First-principles data

trigonal Ta3MoN2 (tantalum molybdenum nitride) (space group P3m1)
functional: DFT-r2SCAN
a: 3.069 Å
lattice constant c: 9.628 Å
calculated density: 14.10 g/cm3
avg. NN distance rNN: 2.157 Å

monoclinic ordered Mg0.5Zn0.5O (space group Cm), biaxial ε∥ = +0.8%, (001) plane
functional: DFT-PBEsol
remark: doubtful
direction-averaged hole mass mh (harmonic mean): 0.885 m₀

cubic Rb3CoH6 (rubidium cobalt hydride) (space group Fm-3m)
functional: HSE06+BSE
median of the optical transition energies: 7.349 eV

rhombohedral CrNiF6 (chromium nickel fluoride) (space group R-3)
functional: GAM
atomic volume: 12.1 Å³/atom

tetragonal VMnAl2 intermetallic (space group P4/mmm)
functional: DFT-HSE06
calculated energy band gap: 0.00 eV

trigonal Lu2GeBr2 (space group P-3m1)
functional: r²SCAN+D3(BJ)
remark: doubtful: the gap is so narrow that the bands may be inverted
CBM effective mass: 0.28 m₀

cubic BaSrTiRuO6 (space group F-43m), [111] axis strained uniaxially by +1.5%
functional: DFT-r2SCAN
average DOS within approximately ±0.2 eV of the Fermi level: 0.217 states/eV per atom
electron spin polarization in an energy window around EF: -100 %
highest spin magnetic moment among all atomic sites: 1.252 μ_B
elastic strain energy: 2.232 meV atom⁻¹
σ (uniaxial, tension positive): 3.828 GPa

rhombohedral Bi3SbTe6 (space group R-3m), ordered R-3m structure with 0% unlike-atom pairs
functional: r²SCAN+rVV10
atomic volume: 34.6 Å³/atom

cubic Zn2Si (zinc silicide) (space group Fm-3m)
functional: LAK
average DOS within approximately ±0.2 eV of the Fermi level: 0.181 states/eV per atom
average electron speed at the Fermi level: 9.633 10⁵ m/s

monoclinic C6H8N8O8 (space group C2/m), at 3 GPa
functional: HSE06+D3(BJ)
calculated energy band gap: 1.59 eV

tetragonal Zr2Ir2Zn intermetallic (space group P4/mbm)
functional: TM
average DOS within approximately ±0.2 eV of the Fermi level: 0.823 states/eV per atom

Fe3Ni (space group R-3m)
functional: MS0
E_form: -0.03 eV per atom

tetragonal BaSr3Pd intermetallic (space group I4mm)
functional: WC
remark: without LO-TO splitting
highest Γ-point phonon frequency: 145 cm-1

tetragonal Fe5Pt4Ni intermetallic (space group P4/mmm)
functional: DFT-r2SCAN
net magnetization: 1.77 Bohr magnetons per atom

C10H6F6N2O2 (space group P-1), at 2 GPa
functional: rVV10
direction-averaged hole mass mh (harmonic mean): 3.708 m₀

SnIn2Se4 (space group R-3m)
functional: rev-vdW-DF2
average DOS within approximately ±0.2 eV of the Fermi level: 0.109 states/eV per atom

monoclinic BeAs2 (beryllium arsenide) (space group C2/c), at 4 GPa
functional: DFT-PBEsol
remark: doubtful: the gap is so narrow that the bands may be inverted
direction-averaged hole mass mh (harmonic mean): 0.152 m₀

orthorhombic CFN (space group Imm2)
functional: HSE06+D3
remark: doubtful: two programs disagree under rVV10
atomic volume: 17.0 Å³/atom

monoclinic SrGe2Br6 (space group C2/m)
functional: DFT (LDA)
direction-averaged hole mass mh (harmonic mean): 1.021 m₀

VFeCoNi (space group Pmmm)
functional: SevenNet-l3i5 (machine-learned potential)
lowest zone-center optical phonon frequency (negative if imaginary): 33.91 cm-1

Mn2AuSnS4 (space group I-42m)
functional: MACE-MPA-0 (machine-learned potential)
atomic volume: 23.1 Å³/atom

montroydite (HgO) (space group Pnma), -1.5% uniaxial strain along [100]
functional: LDA (VWN)
calculated energy band gap: 1.13 eV
measured: unstrained HgO (montroydite, Pnma): band gap = 1.9 eV

tetragonal Zr4Ti4ZnAg3 intermetallic (space group I4mm)
functional: DFT-PBEsol
atomic volume: 18.3 Å³/atom

FeGa (space group Pm-3m)
functional: GAM
remark: without LO-TO splitting
highest Γ-point phonon frequency: 266 cm-1

orthorhombic MnCu2 intermetallic (space group Immm)
functional: PET-OMat-S (machine-learned potential)
remark: doubtful: it relaxed to a cell whose proportions differ from the given one's by over 8%
lowest zone-center optical phonon frequency (negative if imaginary): 186.5 cm-1

tetragonal NbTa8 intermetallic (space group I4/mmm)
functional: DFT-r2SCAN
calculated density: 15.70 g/cm3
avg. NN distance rNN: 2.859 Å
a: 9.925 Å
lattice constant c: 3.308 Å
average nearest-neighbor distance at the 8-coordinate Ta site: 2.866 Å

monoclinic NbSn2Se2S4 (space group C2/m), biaxial ε∥ = +1.5%, (001) plane
functional: DFT (LDA)
average DOS within approximately ±0.2 eV of the Fermi level: 0.290 states/eV per atom

hexagonal Ru2B3 (ruthenium boride) (space group P63/mmc)
functional: OFR2
atomic volume: 9.3 Å³/atom
measured: volume = 9.36 Å³/atom (diffraction)

orthorhombic In4GaB2As7 (space group Imm2)
functional: MACE-MPA-0 (machine-learned potential)
E_form: 0.00 eV per atom

orthorhombic Mo2NbW5 intermetallic (space group Cmmm)
functional: DFT-PBEsol
incompressibility: 295 GPa

orthorhombic ordered Sc3Te0.5Se0.5 (space group Amm2), biaxial ε∥ = +2%, (001) plane
functional: DFT-PBEsol
remark: doubtful: the average over energy may be far from the value at the Fermi level itself, and can even change the other way
average DOS within approximately ±0.2 eV of the Fermi level: 1.198 states/eV per atom

orthorhombic In2Se (indium selenide) (space group Fmm2), at 3 GPa
functional: DFT (LDA)
average DOS within approximately ±0.2 eV of the Fermi level: 0.294 states/eV per atom
average electron speed at the Fermi level: 9.194 10⁵ m/s